First-principles data

DFT-r2SCAN gives Ga6AlAs6Sb (#160) an a-axis lattice constant of 4.057 Å, a lattice constant c of 69.57 Å, a calculated density of 5.107 g/cc, an average nearest-neighbor distance of 2.464 Å, a min. Ga–1NN distance of 2.443 Å and a longest Ga–X distance (X = first-shell neighbor) of 2.644 Å.

Experiment gives C14H10 (P21) a = 8.458, b = 6.164, c = 9.482 Å (synchrotron powder X-ray diffraction, on the paper's own axes). r²SCAN+D3(BJ) gives C14H10 (P21) (remark: doubtful: two programs disagree under rVV10) an a-axis lattice constant of 8.352 Å.

DFT-r2SCAN predicts that Sr2Ni6Sn (C2/m) (-0.5% uniaxial strain along [100]) has an a-axis lattice constant of 9.500 Å, a b-axis lattice constant of 5.550 Å, a lattice constant c of 5.899 Å, a calculated density of 7.125 g/cc, an average nearest-neighbor distance of 2.521 Å and a min. Ni–1NN distance of 2.353 Å.

Experimentally, Sr2CuF6 (Cmce) has a = 16.446, b = 5.708, c = 5.708 Å (diffraction, on the paper's own axes). Experimentally, Sr2CuF6 (P-4b2) has a density of 4.36 g/cm³ (X-ray density, X-ray powder diffraction). DFT-r2SCAN gives Sr2CuF6 (Cmce) an a-axis lattice constant of 16.43 Å, a b-axis lattice constant of 5.721 Å, a lattice constant c of 5.718 Å, a calculated density of 4.359 g/cc, an average nearest-neighbor distance of 2.149 Å and a min. Cu–1NN distance of 1.893 Å.

As measured, LaGa2 (P6/mmm) has a = 4.33, c = 4.4 Å (C32). DFT-r2SCAN gives LaGa2 (#191) an a-axis lattice constant of 4.294 Å, a lattice constant c of 4.493 Å, a calculated density of 6.441 g/cc, an average nearest-neighbor distance of 2.768 Å, a min. Ga–1NN distance of 2.479 Å and a longest Ga–X distance (X = first-shell neighbor) of 2.479 Å.

HSE06+D3 predicts that C6H10O6 (#5) has an a-axis lattice constant of 14.78 Å, a b-axis lattice constant of 4.201 Å, a lattice constant c of 6.999 Å, a calculated density of 1.537 g/cc, an average nearest-neighbor distance of 1.130 Å and a ∠(a, c) of the conventional cell of 117.6 degrees.

DFT-HSE06 gives BaGa4O7 (#31) (+1% biaxial strain in the (001) plane) an a-axis lattice constant of 13.40 Å, a b-axis lattice constant of 5.358 Å, a lattice constant c of 5.035 Å, a calculated density of 4.854 g/cc, an average nearest-neighbor distance of 1.884 Å and a min. O–1NN distance of 1.811 Å.

DFT-r2SCAN predicts that Ca4Pd2Au (#166) has an a-axis lattice constant of 5.011 Å, a lattice constant c of 24.54 Å, a calculated density of 5.322 g/cc and an average nearest-neighbor distance of 3.060 Å.

DFT-r2SCAN predicts that HfZnBi (I4/mmm) has an a-axis lattice constant of 4.341 Å, a lattice constant c of 14.22 Å, a calculated density of 11.23 g/cc, an average nearest-neighbor distance of 2.912 Å, a min. Hf–1NN distance of 2.905 Å and a longest Hf–X distance (X = first-shell neighbor) of 3.129 Å.

Experimentally, W5Ge3 (I4/mcm) has a = 9.81, c = 4.92 Å (W5Si3 type, quenched from 77 kbar synthesis, X-ray powder diffraction). DFT-r2SCAN gives W5Ge3 (#140) an a-axis lattice constant of 9.826 Å, a lattice constant c of 5.020 Å, a calculated density of 15.58 g/cc, an average nearest-neighbor distance of 2.562 Å, a min. Ge–1NN distance of 2.510 Å and a longest Ge–X distance (X = first-shell neighbor) of 2.852 Å.

r²SCAN+rVV10 gives Ge2BiSc3Te8 (#6) an a-axis lattice constant of 7.209 Å, a b-axis lattice constant of 4.135 Å, a lattice constant c of 14.49 Å, a calculated density of 5.885 g/cc, an average nearest-neighbor distance of 2.877 Å and a ∠(a, c) of the conventional cell of 99.45 degrees.

DFT-PBEsol predicts that MnFe2PdNi2 (#47) (at 3 GPa) has an a-axis lattice constant of 2.552 Å, a b-axis lattice constant of 3.540 Å, a lattice constant c of 7.608 Å, a calculated density of 9.431 g/cc, an average nearest-neighbor distance of 2.452 Å and a min. Pd–1NN distance of 2.552 Å.

r²SCAN+rVV10 gives ScGe2SbTe5 (#156) (at 3 GPa) an a-axis lattice constant of 4.129 Å, a lattice constant c of 16.70 Å, a calculated density of 6.397 g/cc, an average nearest-neighbor distance of 2.882 Å, a min. Sb–1NN distance of 2.925 Å and a longest Sb–X distance (X = first-shell neighbor) of 3.195 Å.

DFT-PBEsol gives NiZrGeAs (P4/nmm) an a-axis lattice constant of 3.715 Å, a lattice constant c of 9.109 Å, a calculated density of 7.859 g/cc, an average nearest-neighbor distance of 2.537 Å, a min. Zr–1NN distance of 2.773 Å and a longest Zr–X distance (X = first-shell neighbor) of 3.010 Å.

DFT-r2SCAN gives RaVSeO6 (P312) (at 6 GPa) an a-axis lattice constant of 5.014 Å, a lattice constant c of 5.658 Å, a calculated density of 6.091 g/cc, an average nearest-neighbor distance of 1.941 Å and a ⟨d⟩ from the V site to its 6 NNs of 1.882 Å.

DFT-r2SCAN gives Zr3Pd2NiAl3 (#189) (+0.5% uniaxial strain along [11-20]) an a-axis lattice constant of 7.091 Å, a lattice constant c of 3.524 Å, a calculated density of 6.757 g/cc, an average nearest-neighbor distance of 2.637 Å, a min. Ni–1NN distance of 2.463 Å and a longest Ni–X distance (X = first-shell neighbor) of 2.467 Å.